First-principles data

Crystal  Space group  System  observed  Functional  Remark  Result
TiCuAl4  I4/mmm  -  -  PET-OMAD-S (machine-learned potential)  -  V/N 18.2 Å³ per atom
cubic Zn4SeO3  P-43m  -  -  PET-OMAD-S (machine-learned potential)  -  mixing enthalpy with respect to F-43m ZnSe and F-43m ZnO 124.6 meV atom⁻¹
B1 LiCl  -  -  volume 17.00 Å³/atom (diffraction)  GGA-PBE  -  V/N 17.0 Å³ per atom
tetragonal B2AsSb  P-4m2  external pressure of 12 GPa  -  GGA-PBEsol  -  relative change in volume ΔV/V0 -8.033 %
tetragonal TiMoC  I-4m2  -  -  GGA-PBEsol  -  frequency of the lowest Γ-point optical mode (negative values denote imaginary frequencies) 161.6 cm^-1; phonon resistivity ρph perpendicular to c at T = 300 K 42.70 μΩ cm; phonon-limited resistivity along the c axis at 300 K 41.56 μΩ cm; λ 0.380; conduction-electron mean free path at 300 K 3.863 nm
β-Li3N  -  -  a = 3.552, c = 6.31 Å (experimental value quoted from Beister et al. 1988); Li3N (P6/mmm): density 1.28 g/cm³  r²SCAN  -  density 1.714 g/cm3; mean NN distance 2.046 Å; unit-cell edge length a 3.524 Å; unit cell dimension c 6.275 Å; mean N-site bond distance (CN = 11) 2.185 Å
orthorhombic NbMo3  Cmmm  -  -  PET-MAD-S 1.6 (machine-learned potential)  -  V/N 16.3 Å³ per atom
trigonal CaCd2P2  P-3m1  -1.2% biaxial strain parallel to (0001)  -  GGA-PBEsol  without LO-TO splitting  highest-frequency Γ mode without LO–TO splitting 262 cm^-1
perovskite KMgF3  Pm-3m  -  volume 12.67 Å³/atom (diffraction)  WC  -  V/N 12.9 Å³ per atom
tetragonal TaNbWC3  I4mm  -  -  r²SCAN  -  E_form -0.40 eV/atom
InCu2Sb  P-6m2  -  -  PET-OMat-S (machine-learned potential)  -  frequency of the lowest Γ-point optical mode (negative values denote imaginary frequencies) 107.7 cm^-1
chalcopyrite NaPN2  -  -  -  GGA-PBEsol  -  bulk modulus B0 134 GPa
β-Sn  I41/amd  -  resistivity 11.5 μΩ cm (β (white tin), tetragonal, 293 K)  GGA-PBEsol  -  intrinsic resistivity at 300 K 9.9 μΩ cm
tetragonal BaCu2Se2  I4/mmm  -  -  GGA-PBEsol  -  elastic modulus C33 103.6 GPa; elastic modulus C44 18.20 GPa; Poisson's ratio (Voigt–Reuss–Hill average) 0.332; polycrystalline longitudinal sound velocity 3.803 km/s; vt (polycrystal) 1.906 km/s; ΘD (elastic) 232.2 K
tetragonal CoNiSn2  P4/mmm  -  -  GGA-PBEsol  without LO-TO splitting  highest-frequency Γ mode without LO–TO splitting 187 cm^-1
trigonal Al3PAs2  P3m1  (10-10)-plane biaxial strain: +2%, cell clamped out of plane  -  PET-OMat-S+D3(BJ) (machine-learned potential)  -  total energy per atom referenced to zero strain 9.866 meV atom⁻¹; average in-plane stress (tensile positive) 3.461 GPa
rock-salt ZnO  Fm-3m  -  ZnO (zincite, P63mc): formation enthalpy -348.3 kJ/mol (298 K)  GGA-PBEsol  -  E_form -1.38 eV/atom
B19 WIr  -  -  -  PET-OMAD-S (machine-learned potential)  -  Hill shear modulus 165.2 GPa; VRH-averaged elastic modulus E 425.3 GPa; Poisson's ratio (Voigt–Reuss–Hill average) 0.287; polycrystalline longitudinal sound velocity 5.110 km/s; vt (polycrystal) 2.791 km/s; ΘD (elastic) 378.1 K
zinc-blende CdSe  F-43m  at 3 GPa  CdSe (zincblende, F-43m) at ambient pressure: band gap 1.7 eV (300 K)  PBEsol+SOC  -  computed min. direct gap 0.454 eV
cubic NaI  Fm-3m  -  band gap 5.8 eV  GGA-PBEsol  -  computed min. direct gap 3.584 eV
TaNbP2  P-6m2  -  -  GGA-PBE  -  density of states within about 0.2 eV of the Fermi energy 0.183 states/eV per atom; mean magnitude of the group velocity on the Fermi surface 3.353 10⁵ m/s
wurtzite InN  P63mc  -1.5% biaxial strain in the (0001) plane  -  PET-MAD-S 1.6 (machine-learned potential)  -  total energy per atom referenced to zero strain 5.803 meV atom⁻¹; average in-plane stress (tensile positive) -4.067 GPa
trigonal ordered In0.5Al0.5N  P3m1  -0.8% biaxial strain parallel to (0001)  -  SevenNet-l3i5 (machine-learned potential)  -  V/N 13.1 Å³ per atom
CsK2Sb  Fm-3m  at 1.5 GPa  CsK2Sb (DO3 type, cubic, Fm-3m) at ambient pressure: a = 8.61 Å  GGA-PBEsol  -  unit-cell edge length a 8.308 Å; density 3.855 g/cm3; mean NN distance 3.598 Å; shortest K nearest-neighbour distance 3.598 Å; first-shell K bond distance (max.) 3.598 Å; relative change in volume ΔV/V0 -8.367 %
gahnite (ZnAl2O4)  -  -  formation enthalpy -493.6 kcal/mol (gahnite, 298 K)  LAK  doubtful: it includes the strain energy of another functional's geometry  E_form -2.96 eV/atom
zincblende ZnS  F-43m  external pressure of 10 GPa  ZnS (F-43m) at ambient pressure: Young's modulus 74.5 GPa (Cleartran grade); ZnS (cubic, F-43m) at ambient pressure: C11 107.9 GPa (single crystal, 298 K); ZnS (sphalerite, F-43m) at ambient pressure: shear modulus 31.5 GPa (298 K); ZnS (zincblende, F-43m) at ambient pressure: hole mass 0.59 m_e (300 K), C12 64.4 GPa (single crystal, 298 K)  GGA-PBEsol  -  hole effective mass (harmonic mean over directions) 0.363 m₀; Hill shear modulus 31.69 GPa; VRH-averaged elastic modulus E 87.51 GPa; elastic modulus C11 145.9 GPa; elastic modulus C12 110.2 GPa
trigonal SrAl2Ga2  P-3m1  -  -  PET-MAD-S 1.6 (machine-learned potential)  -  E_form -0.25 eV/atom
cubic TiAg2In  Fm-3m  -  -  GGA-PBEsol  -  elastic modulus C44 78.01 GPa; Poisson's ratio (Voigt–Reuss–Hill average) 0.395
trigonal YAl2Si2  P-3m1  -  -  GGA-PBEsol  -  bulk modulus B0 83 GPa
InAuPdSn  P3m1  -  -  LDA  -  computed band gap 0.00 eV
omega-phase Ti  -  -  Ti (α hcp, P63/mmc): resistivity 42 μΩ cm  GGA-PBEsol  -  intrinsic resistivity at 300 K 50.6 μΩ cm
trigonal ordered ZnS0.5Te0.5  P3m1  -1% biaxial strain parallel to (0001)  -  GGA-PBE  -  V/N 24.2 Å³ per atom